Calculated properties

AgZn7Ga4 (space group P-3m1), neutral Ag-on-Zn antisite (site 2 of 4), 48-atom cell | HSE12s | DOS within ~0.4 eV of EF: 0.286 states/eV per atom
BiSb3Se2Te4 (space group Pm, #6) | r²SCAN0 (remark: doubtful: it includes the strain energy of another functional's geometry) | ΔH_mix relative to Sb2SeTe2 (R-3m) and Bi2SeTe2 (R-3m): 1.156 meV per atom
YPtAuIn (space group F-43m, #216), substitutional silver on the gold site, 1-in-8 replacement | DFT-r2SCAN | substitution energy: 0.5 eV
CsCdAs (space group P4/nmm, #129), (100) slab, t_film = 6.9 Å | PET-OMAD-S (machine-learned potential) | γ_surf: 0.4 J/m²
Rh2Ni3 (space group Immm), (001) surface, 6.4 Å film | DFT-HSE06 (remark: doubtful: it includes the strain energy of another functional's geometry) | γ_surf: 1.5 J/m²
In3Ga4Ge2 (space group P-62m, #189) | DFT-r2SCAN | theoretical E_gap: 0.0 eV
barium nitride hydride (space group P-3m1, #164) | DFT-r2SCAN | V/N: 23 Å3/atom; vs measured: Ba2NH (R-3m): volume = 23.97 Å³/atom (293 K, diffraction)
Sc3Ru2Ni (space group P4/mmm) | DFT-PBEsol | a-axis lattice constant: 3.173 Å | c-axis lattice parameter: 9.331 Å | mass density: 6.995 g/cm3 | mean nearest-neighbour distance: 2.712 Å | average distance from Sc to its 8 nearest neighbors: 2.730 Å
CuZn2GaSe4 (space group R3m, #160), neutral vacancy on the copper sublattice, 32-atom simulation cell | DFT (LDA) | DOS within ~0.4 eV of EF: 0.197 states/eV per atom
Sc2MnRh3 (space group P-3m1, #164) | PET-OMat-S (machine-learned potential) | lowest Γ-point phonon frequency excluding acoustic modes (imaginary reported as negative): 136.0 cm⁻¹
potassium manganese fluoride, thin (100)-oriented layer, approximately 9 Å thick, with H on the outermost F sites | DFT-r2SCAN | largest atomic spin magnetic moment: 4.413 Bohr magnetons
KHS (space group R3m), Sr substituting for K, 1 in 12 | DFT-HSE06 | theoretical largest eigenvalue gap in the neighborhood of the Fermi level: 4.132 eV | theoretical electronic gap between occupied and empty levels: 0.000 eV